Simulation summary

## Lu2NBi [P4/nmm], on the lattice of La2NBi
DFT-PBEsol results
remark: without LO-TO splitting
highest-frequency Γ mode without LO–TO splitting: 500 1/cm

## Al2Ca3As4 [C2/c], -2.4% biaxial strain in the (010) plane
DFT-HSE06 results
remark: without LO-TO splitting
highest-frequency Γ mode without LO–TO splitting: 383 1/cm

## NbGe2 [I4/mmm]
DFT-r2SCAN results
remark: without LO-TO splitting
highest-frequency Γ mode without LO–TO splitting: 215 1/cm

## Zn3CdMgTe5 [R3m]
DFT-PBEsol results
remark: without LO-TO splitting
highest-frequency Γ mode without LO–TO splitting: 280 1/cm

## CoRuVSi3 [R3m], +2% biaxial strain in the (0001) plane, other dimensions held
DFT-r2SCAN results
remark: without LO-TO splitting
highest-frequency Γ mode without LO–TO splitting: 349 1/cm

## HfRb2FBr5 [I4mm]
DFT-r2SCAN results
remark: without LO-TO splitting
highest-frequency Γ mode without LO–TO splitting: 567 1/cm

## Nb2Pt [I4/mcm], at 9 GPa
DFT-PBEsol results
remark: without LO-TO splitting
highest-frequency Γ mode without LO–TO splitting: 285 1/cm

## CaB2SnO6 [R-3c]
DFT-PBEsol results
remark: without LO-TO splitting
highest-frequency Γ mode without LO–TO splitting: 1237 1/cm

## AsSeCl [C2/m]
HSE06+D3(BJ) results
remark: without LO-TO splitting
highest-frequency Γ mode without LO–TO splitting: 289 1/cm

## Ni2Mo3Ta [Fmm2]
SevenNet-l3i5 (machine-learned potential) results
remark: without LO-TO splitting
highest-frequency Γ mode without LO–TO splitting: 347 1/cm

## PbPt4 [I4/m]
DFT-HSE06 results
remark: without LO-TO splitting
highest-frequency Γ mode without LO–TO splitting: 149 1/cm

## Mg3Y6Al2In [Immm], +1.5% shear strain between [010] and [001]
DFT-r2SCAN results
remark: without LO-TO splitting
highest-frequency Γ mode without LO–TO splitting: 253 1/cm

## LiScSe2 [R3m]
optB88-vdW results
remark: without LO-TO splitting
highest-frequency Γ mode without LO–TO splitting: 424 1/cm

## AgAlSe2 [P3m1], +0.75% uniaxial strain along [1-100]
DFT-HSE06 results
remark: without LO-TO splitting
highest-frequency Γ mode without LO–TO splitting: 366 1/cm

## IrCdAgH6 [F-43m]
DFT-HSE06 results
remark: without LO-TO splitting
highest-frequency Γ mode without LO–TO splitting: 2135 1/cm

## A15 SnMo3 [Pm-3n], -1% biaxial strain in the (001) plane
HISS results
remark: without LO-TO splitting
highest-frequency Γ mode without LO–TO splitting: 270 1/cm

## CdMgGe2P3As [P1], +3% uniaxial strain along [010]
DFT-r2SCAN results
remark: without LO-TO splitting
highest-frequency Γ mode without LO–TO splitting: 372 1/cm

## Pb2MgSnSe4 [P2/m]
DFT-r2SCAN results
remark: without LO-TO splitting
highest-frequency Γ mode without LO–TO splitting: 182 1/cm

## Ru2Si3 [I4/mmm]
DFT-r2SCAN results
remark: without LO-TO splitting
highest-frequency Γ mode without LO–TO splitting: 418 1/cm

## NbTaSn2O7 [Cm], +2% uniaxial strain along [001]
DFT-r2SCAN results
remark: without LO-TO splitting
highest-frequency Γ mode without LO–TO splitting: 838 1/cm

## Ni2B [I4/mcm], at 8 GPa
DFT-HSE06 results
remark: without LO-TO splitting
highest-frequency Γ mode without LO–TO splitting: 489 1/cm

## NaRb2P [P63/mmc], +1.5% biaxial strain in the (0001) plane
DFT (LDA) results
remark: without LO-TO splitting
highest-frequency Γ mode without LO–TO splitting: 178 1/cm

## open-framework Si (Si24), +1% biaxial strain in the (010) plane, other dimensions held
DFT-HSE06 results
remark: without LO-TO splitting
highest-frequency Γ mode without LO–TO splitting: 531 1/cm
experiment: unstrained Si (diamond cubic, Fd-3m): highest zone-centre phonon = 520 cm⁻¹ (single crystal, micro-Raman)

## LaPO4 [I41/a]
DFT-r2SCAN results
remark: without LO-TO splitting
highest-frequency Γ mode without LO–TO splitting: 1010 1/cm
experiment: LaPO4 (P21/c): highest zone-centre phonon = 1092 cm⁻¹ (powder, 295 K, infrared absorption)